Hf2InC MAX phase (P63/mmc): theory against experiment

Lattice constant c
- calculated, B3LYP: 14.89 Å
- calculated, r2SCAN0: 14.75 Å
- calculated, PBE+D3: 14.73 Å
- calculated, r2SCAN: 14.78 Å
- calculated, LDA: 14.55 Å
- calculated, PBE0: 14.81 Å
- calculated, optB86b-vdW: 14.75 Å
- calculated, PBE: 14.89 Å
- calculated, revPBE: 14.97 Å
- calculated, r2SCAN+D4: 14.75 Å
- calculated, BLYP: 14.99 Å
- calculated, vdW-DF-cx: 14.71 Å
- calculated, PBEsol: 14.7 Å
- calculated, HSE06: 14.82 Å
- lab: 14.723 Å (powder)
- lab: 14.73 Å (MAX phase)

Debye temperature
- calculated, revPBE+D3: 379 K
- calculated, rev-vdW-DF2: 366 K
- calculated, HSE06+D3: 397 K
- calculated, PBE0: 392 K
- calculated, r2SCAN: 376 K
- calculated, PBE: 362 K
- calculated, r2SCAN+D4: 378 K
- calculated, SCAN: 374 K
- calculated, PBEsol: 373 K
- calculated, LDA: 378 K
- calculated, MS2: 375 K
- calculated, AM05: 375 K
- calculated, vdW-DF-cx: 372 K
- calculated, HSE06: 383 K
- lab: 330 K (211 MAX phase, calorimetric)

Resistivity at 300 K
- calculated, PBEsol + spin-orbit coupling: 12 μΩ cm
- calculated, PBEsol: 12.24 μΩ cm
- calculated, r2SCAN: 12.44 μΩ cm
- calculated, the Boltzmann equation for a metal (on r2SCAN's electron-phonon coupling, with PBEsol's spin-orbit correction): 12.99 μΩ cm
- lab: 19 μΩ cm (300 K)
- lab: 20 μΩ cm (polycrystal, 295 K)
- lab: 55 μΩ cm (211 MAX phase, 300 K)

Band gap
- calculated, vdW-DF2: 0.00 eV
- calculated, revPBE: 0.00 eV
- calculated, TM: 0.00 eV
- calculated, PBEsol: 0.00 eV
- calculated, HSE06: 0.00 eV
- calculated, vdW-DF-cx: 0.00 eV
- calculated, AM05: 0.00 eV
- calculated, r2SCAN: 0.00 eV
- calculated, r2SCAN+rVV10: 0.00 eV
- calculated, LDA: 0.00 eV
- calculated, SOGGA: 0.00 eV
- calculated, PBE: 0.00 eV
- calculated, TPSS: 0.00 eV
- calculated, MS0: 0.00 eV
- lab: 0 eV (211 MAX phase, a metal, no gap)

Density
- calculated, PBEsol: 11.66 g/cm³
- calculated, r2SCAN: 11.42 g/cm³
- calculated, PBE: 11.26 g/cm³
- calculated, r2SCAN+rVV10: 11.54 g/cm³
- lab: 11.57 g/cm³ (theoretical density from lattice parameters)

Lattice constant a
- calculated, revPBE+D3: 3.291 Å
- calculated, LDA: 3.262 Å
- calculated, PBE0: 3.316 Å
- calculated, PBE: 3.327 Å
- calculated, HSE06+D3: 3.277 Å
- calculated, r2SCAN+D4: 3.309 Å
- calculated, r2SCAN+D3: 3.302 Å
- calculated, HSE06: 3.317 Å
- calculated, r2SCANh: 3.314 Å
- calculated, AM05: 3.286 Å
- calculated, LAK: 3.344 Å
- calculated, vdW-DF-cx: 3.296 Å
- calculated, r2SCAN: 3.31 Å
- calculated, PBEsol: 3.289 Å
- lab: 3.31 Å (powder, X-ray diffraction)
- lab: 3.3 Å (MAX phase)
- lab: 3.308 Å (powder, X-ray diffraction)
- lab: 3.304 Å (powder, X-ray diffraction)